First-principles data

1. HfTaSe3Te (P3m1, #156): vdW-DF2 average volume per atom 28.3 Å³ per atom
2. Sr2YBiO2Te3 (Cm, #8): HSE06 hybrid DFT formation enthalpy -1.92 eV per atom
3. Mg3Nb6O11 (P-3m1), +0.75% biaxial strain in the (10-10) plane: HSE06 hybrid DFT calculated lowest direct band-gap energy E_dir 1.698 eV, strain-induced change in total energy 1.356 meV per atom, mean in-plane stress (negative in compression) 2.772 GPa
4. TiVAs (P-62m), on the lattice of TiCrAs: GGA-PBEsol magnetic moment per atom 0.20 μB/atom
5. MoCr7 (I4/mmm, #139), P = 6 GPa: HSE06 hybrid DFT bulk elastic modulus 315 GPa
6. MgCoIr2B (P4/mmm, #123): PET-OMat-S (machine-learned potential) (remark: without LO-TO splitting) top zone-centre optical mode 670 cm-1
7. Ba2SrCdTe4 (P2/m, #10): r2SCAN meta-GGA average volume per atom 38.4 Å³ per atom
8. CdAl2GeO6 (P-3m1): MACE-MPA-0+D3(BJ) (machine-learned potential) frequency of the lowest Γ-point optical mode (negative values denote imaginary frequencies) 65.81 cm-1
9. La2NiHgO6 (R-3, #148): r2SCAN meta-GGA calculated lowest direct band-gap energy E_dir 1.282 eV
10. Mg4In2AsPN8 (Pm, #6): HSE06 hybrid DFT calculated lowest direct band-gap energy E_dir 3.152 eV
11. Pt4NiGa (Cmmm, #65), ↑↓↑↓ spin stacking of (010) planes: r2SCAN meta-GGA DOS near EF (about ±0.4 eV) 0.644 states/eV per atom, largest local spin magnetic moment μ_spin 0.817 Bohr magnetons
12. Hf2SnV2Se10 (P-3m1, #164): r²SCAN+rVV10 average volume per atom 23.6 Å³ per atom
13. ZrSeTe (I212121, #24), +1% [010] uniaxial strain: HSE06 hybrid DFT average volume per atom 39.0 Å³ per atom
14. Zr8Co3Cu (C222, #21), (010)-plane biaxial strain: +1%: vdW-DF2 average volume per atom 19.8 Å³ per atom
15. NbPt2 (Fd-3m): GGA-PBEsol frequency of the lowest Γ-point optical mode (negative values denote imaginary frequencies) -68.85 cm-1
16. UNi2P2 (I4/mmm, #139), +0.75% [110] uniaxial strain: GGA-PBEsol avg. transverse strain εT -0.254 %
17. Rh3CuAl2 (P3m1, #156): HSE06 hybrid DFT bulk elastic modulus 180 GPa
18. Ir3Pt5 (P4/mmm, #123): vdW-DF-C09 (remark: doubtful) DOS near EF (about ±0.2 eV) 1.616 states/eV per atom
19. TbPdC2 (Amm2, #38): SevenNet-0 (machine-learned potential) frequency of the lowest Γ-point optical mode (negative values denote imaginary frequencies) 103.2 cm-1
20. BF2 (P21/c, #14), P = 2 GPa: rev-vdW-DF2 average volume per atom 11.6 Å³ per atom [experimental value: BF2 (P21/c) at ambient pressure: volume 14.07 Å³/atom (diffraction)]
21. Ta2WVTe8 (P3m1, #156): r²SCAN+rVV10 average volume per atom 26.9 Å³ per atom
22. NpRh2Ge2 (I4/mmm, #139): HSE06 hybrid DFT calculated electronic band gap 0.00 eV
23. KHf2PbS6 (C2/c, #15): r2SCAN meta-GGA ρ 5.193 g cm⁻³, mean nearest-neighbor separation 2.580 Å, cell length a 14.48 Å, unit cell dimension b 11.12 Å, c 6.773 Å, β (conventional cell) 111.1 degrees
24. Fe4Co4PtNi (Amm2, #38): mBEEF magnetic moment per atom 1.94 μB/atom